Calculated properties

With rev-vdW-DF2, we obtain for HfPtSe4 (P2/m) a formation energy per atom of -0.78 eV atom⁻¹.

With GGA-PBEsol, we obtain for Al3NPSb (P3m1) (+3% uniaxial strain along [11-20]) an average DOS within approximately ±0.2 eV of the Fermi level of 0.256 states/eV per atom, an E_strain of 3.141 meV per atom and a σ_uniaxial (tensile > 0) of 2.062 GPa.

With PET-MAD-S 1.6 (machine-learned potential), we obtain for cubic ZrPtGe (F-43m) a lowest zone-center optical phonon frequency (negative if imaginary) of 179.3 1/cm.

With DFT-LDA, we obtain for hexagonal Rb2ThF6 (P-62m) a mean atomic volume of 16.1 Å³/atom. Experimentally, Rb2ThF6 (P-62m) has a volume of 17.29 Å³/atom (diffraction).

With DFT-LDA, we obtain for cubic Li3NbS4 (P-43m) a mean atomic volume of 25.3 Å³/atom.

With MACE-MPA-0 (machine-learned potential), we obtain for monoclinic PdPt3O3Te (Pm) (remark: doubtful: it relaxed to a cell whose proportions differ from the given one's by over 8%) a lowest zone-center optical phonon frequency (negative if imaginary) of 42.09 1/cm.

Calculations on hcp Ru (P63/mmc) (at 16 GPa) with GGA-PBEsol yield a mean atomic volume of 12.8 Å³/atom. Experiment gives Ru (P63/mmc) at ambient pressure a volume of 13.57 Å³/atom (diffraction).

Calculations on trigonal ordered HgS0.5Se0.5 (P3m1) with Stillinger-Weber (force field) yield a G_Hill of 21.30 GPa, a modulus of elasticity (Hill average) of 57.09 GPa, a second-order elastic constant C11 of 89.77 GPa, a second-order elastic constant C12 of 46.86 GPa, a second-order elastic constant C13 of 42.14 GPa and a second-order elastic constant C33 of 93.57 GPa.

With GGA-PBEsol, we obtain for rhombohedral Hf2Zr2C3N (R-3m) (-2.4% biaxial strain in the (0001) plane) an average DOS within approximately ±0.2 eV of the Fermi level of 0.182 states/eV per atom, an E_strain of 25.86 meV per atom and a mean in-plane stress (negative in compression) of -14.35 GPa.

Calculations on R-Nb2O5 (C2/m) with PBE+D3(BJ) yield a mean atomic volume of 14.1 Å³/atom. In experiments on it, the volume is 14.64 Å³/atom (diffraction).

With PBEsol+D3(BJ), we obtain for LiHF2 (R-3m) a formation energy per atom of -2.37 eV atom⁻¹. When it is measured, the formation enthalpy is -942.5 kJ/mol (298.15 K, National Bureau of Standards evaluation of thermochemical data).

Calculations on LiZnSb (P63mc) (+2.4% uniaxial strain along [010], other dimensions held) with DFT-LDA yield an E_strain of 3.154 meV per atom and a σ_uniaxial (tensile > 0) of 2.397 GPa.

Calculations on Pt4GeSi3 (Pm) (-1.2% uniaxial strain along [100]) with PET-OMat-S (machine-learned potential) yield a mean atomic volume of 15.7 Å³/atom.

Calculations on a sheet of SnBiSbTe4 with PBE0@PBE yield a calculated bandgap energy of 1.44 eV.

With MACE-MPA-0 (machine-learned potential), we obtain for cubic FeNi7 (Fm-3m) (remark: without LO-TO splitting) a highest optical phonon frequency at Γ of 284 1/cm.

Calculations on Ge3Si (P-6m2) (+3% uniaxial strain along [0001], other dimensions held) with GFN1-xTB (tight binding) yield a lowest zone-center optical phonon frequency (negative if imaginary) of 46.66 1/cm.